Computed values

PBEsol run on Pd2TeSe3 in P21 finished: D(E) averaged from about 0.4 eV below to about 0.4 eV above EF = 0.565 states/eV per atom
PBE run on Ge4SSe2Te in Pm finished: calculated minimum direct energy gap = 0.653 eV
LDA run on Ba2TiSi2O8 in P4bm, -1.5% (100) biaxial strain finished: c = 5.033 Å, ρ_calc = 4.679 g cm⁻³, average nearest-neighbor distance = 1.775 Å, shortest Si nearest-neighbour distance = 1.585 Å, maximum distance from Si to its first-shell neighbors = 1.653 Å, (100) out-of-plane strain = 1.220 % [lab value: unstrained Ba2TiSi2O8 (P4bm): a = 8.527, c = 5.21 Å (diffraction); unstrained Ba2TiSi2O8 (fresnoite, P4bm): density = 4.43 g/cm³]
LDA run on anatase-type tin dioxide, [001] axis strained uniaxially by +1% finished: average strain perpendicular to the loading direction = -0.307 %
PET-OMAD-S (machine-learned potential) run on MoSiC2 in Ima2 finished: Hill-averaged shear modulus GH = 75.61 GPa, modulus of elasticity (Hill average) = 203.1 GPa, highest Gamma-point phonon wavenumber of the calculated cell = 773.5 cm⁻¹, ΔE vs. R3m order = 69.72 meV atom⁻¹
r²SCAN+rVV10 run on HfPd5 in F-43m, at a pressure of 10 GPa finished: D(E) averaged from about 0.2 eV below to about 0.2 eV above EF = 0.619 states/eV per atom
PBE run on NaLiCu2O4 in P-1 finished: average electron effective mass = 0.81 m0
PBE run on ZrTi2Pb2Sn2 in Fmmm finished: calculated Eg = 0.00 eV
PET-OMAD-S (machine-learned potential) run on CoAuSi4 in R-3m, -0.8% (10-10) biaxial strain finished: V/N = 14.7 Å^3/atom
PBEsol run on La2RuGaO6 in P4/mmm finished: magnetization M = 0.05 μB/atom
PET-OMat-S (machine-learned potential) run on ZrTi9Ge6 in Amm2 finished: softest optical mode frequency at q = 0 (negative if unstable) = 95.43 cm⁻¹
PBE run on Ge2COS in Cc (remark: without LO-TO splitting) finished: highest phonon wavenumber at q = 0 (without LO–TO splitting) = 848 cm⁻¹
HSE06 run on La4PdNiO8 in C2/m, at a pressure of 1.5 GPa (remark: not the ground state) finished: largest on-site spin moment = 1.660 Bohr magnetons
r2SCAN run on AuAlO3 in C2/c finished: calculated minimum direct energy gap = 1.990 eV
Stillinger-Weber (force field) run on WMoSe4, isolated sheet, in-plane εxx = εyy = +4% finished: E(ε) − E(0) = 41.84 meV atom⁻¹, mean normal membrane stress (tension positive) = 4.904 N/m
PBE run on PdTaNbS6, isolated sheet, uniaxial ε = +6% along the shortest lattice translation finished: a = 3.479 Å, unit-cell edge length b = 18.13 Å, average nearest-neighbor distance = 2.426 Å, thickness between the outermost atoms = 3.618 Å, shortest S nearest-neighbour distance = 2.339 Å, maximum distance from S to its first-shell neighbors = 2.607 Å
GW (G0W0 from PBE) run on InAlN2 in P3m1, cell parameters taken from GaAlN2 finished: calculated minimum direct energy gap = 2.714 eV [lab value: Al0.5In0.5N (alloy, wurtzite, P63mc): optical gap = 2.56 eV (film, sputtered on sapphire, degenerate n-type 10^20-10^21 cm-3, Burstein-Moss shifted)]
r2SCAN run on CaZrO3 in Cm, -2.4% biaxial strain in the (010) plane, other dimensions held finished: average nearest-neighbor distance = 2.075 Å, shortest Zr nearest-neighbour distance = 1.927 Å, maximum distance from Zr to its first-shell neighbors = 2.259 Å
PBE run on PdAg3Au2Sn2 in Pm, +1% biaxial strain in the (010) plane finished: D(E) averaged from about 0.2 eV below to about 0.2 eV above EF = 0.305 states/eV per atom, E(ε) − E(0) = 0.972 meV atom⁻¹, mean in-plane stress σ∥ (positive = tensile) = 0.922 GPa
LDA run on PbO (lead(II) oxide) in Cmc21, cell parameters taken from SnO finished: directional harmonic mean hole mass ⟨1/mh*⟩⁻¹ = 1.177 m0
PBEsol run on YSc2InN4 in Cm, [100] axis strained uniaxially by +1% finished: V/N = 12.4 Å^3/atom
LDA run on PbSnCO in P3m1 finished: softest optical mode frequency at q = 0 (negative if unstable) = 46.26 cm⁻¹
HSE06 run on SbInSeTe2, isolated sheet finished: calculated minimum direct energy gap = 1.158 eV
r2SCAN run on vacancy-ordered double perovskite cesium tin(IV) iodide, [001] axis strained uniaxially by -1% finished: softest optical mode frequency at q = 0 (negative if unstable) = 10.27 cm⁻¹
PBE+U run on HgFe2As4O14 in P-1 finished: largest on-site spin moment = 4.350 Bohr magnetons
PBE+D4 run on CdMgSSe in P3m1, under uniaxial strain of +1.5% in the [1-100] direction, other dimensions fixed finished: average electron effective mass = 0.15 m0
rSCAN run on Y-123 (YBa2Cu3O7) (remark: doubtful) finished: D(E) averaged from about 0.4 eV below to about 0.4 eV above EF = 0.264 states/eV per atom
PBE0 run on wurtzite SiGe in P63mc, [11-20] axis strained uniaxially by -2.4% finished: calculated minimum direct energy gap = 1.793 eV
PET-OMat-S (machine-learned potential) run on NiAuIn2 in P2/m, (100) in-plane biaxial strain of +1.5%, no out-of-plane cell relaxation finished: E(ε) − E(0) = 4.960 meV atom⁻¹, mean in-plane stress σ∥ (positive = tensile) = 2.502 GPa
LDA run on Cd2SSe in P4/mmm, at a pressure of 2 GPa (remark: doubtful) finished: D(E) averaged from about 0.2 eV below to about 0.2 eV above EF = 0.157 states/eV per atom
PBE run on B2 RuAl in Pm-3m, +1.5% biaxial strain in the (001) plane finished: V/N = 13.8 Å^3/atom [lab value: unstrained RuAl (Pm-3m): volume = 13.39 Å³/atom (diffraction)]
PBE run on BaTiO3 (barium titanate) in Amm2, (001) in-plane biaxial strain of -2.4%, no out-of-plane cell relaxation finished: E(ε) − E(0) = 17.08 meV atom⁻¹, mean in-plane stress σ∥ (positive = tensile) = -8.867 GPa